LaRhO3 (Pnma): theory against experiment

Volume. Calculations give 13.72 Å³/atom with vdW-DF2, 12.27 Å³/atom with AM05, 11.94 Å³/atom with LDA, 12.37 Å³/atom with PBE0, 12.78 Å³/atom with PBE, 12.54 Å³/atom with r2SCAN, 13.03 Å³/atom with revPBE, 12.04 Å³/atom with HSEsol, 12.36 Å³/atom with HSE06, 12.46 Å³/atom with SCAN, 12.72 Å³/atom with optB88-vdW, 13.12 Å³/atom with RPBE, 12.53 Å³/atom with revPBE+D3 and 12.26 Å³/atom with PBEsol. Experiment gives 12.43 Å³/atom (294 K, diffraction).

Band gap. Calculations give 0.57 eV with LDA, 0.55 eV with PBEsol-1/2, on the r²SCAN structure, 0.54 eV with PBE, 1.05 eV with LAK, on the r²SCAN structure, 2.14 eV with HSE06, 1.73 eV with r²SCANh, 2.91 eV with PBE0, 2.46 eV with G₀W₀@HSE06, on the r²SCAN structure, 2.57 eV with DD-RSH-CAM with spin-orbit coupling, on the r²SCAN structure, 0.83 eV with r²SCAN with spin-orbit coupling, on the r²SCAN structure, 0.55 eV with PBEsol, 0.54 eV with BLYP, 0.84 eV with r2SCAN and 0.86 eV with r²SCAN+D4. In the lab it is 1.35 eV.

Density. Calculations give 7.79 g/cm³ with HSE06, 7.85 g/cm³ with PBEsol, 7.53 g/cm³ with PBE, 7.68 g/cm³ with r2SCAN, 7.75 g/cm³ with r²SCAN+rVV10, 7.75 g/cm³ with r²SCANh and 8.048 g/cm³ with LDA. Measurements give 7.866 g/cm³ (perovskite, from unit-cell volume).

Lattice thermal conductivity at 300 K. Calculations give 6.2 W/(m K) with r2SCAN, 6.26 W/(m K) with Boltzmann equation in the hybrid HSE06, by the Boltzmann equation in HSE06 and 6.14 W/(m K) with Boltzmann equation in r²SCAN. Experiment gives 1.5 W/(m K) (thermal conductivity, GdFeO3 type, polycrystal, 300 K).